Ag2Ta4O11 (R-3c): theory against experiment

### Band gap
| source | value | notes |
|---|---|---|
| evGW0 | 4.60 eV | calculated |
| G0W0 with spin-orbit coupling | 4.26 eV | calculated |
| HSE06 | 4.13 eV | calculated |
| r2SCANh | 3.82 eV | calculated |
| TASK | 3.64 eV | calculated |
| DD-r2SCANH with spin-orbit coupling | 4.56 eV | calculated |
| PBEsol | 2.20 eV | calculated |
| r2SCAN | 2.89 eV | calculated |
| an optimally tuned hybrid with spin-orbit coupling | 5.69 eV | calculated |
| r2SCAN+rVV10 | 2.83 eV | calculated |
| measured | 3.9 eV | powder |

### Lattice constant a
| source | value | notes |
|---|---|---|
| r2SCAN | 6.223 Å | calculated |
| measured | 6.21 Å | - |

### Lattice constant c
| source | value | notes |
|---|---|---|
| r2SCAN | 37.01 Å | calculated |
| measured | 36.871 Å | - |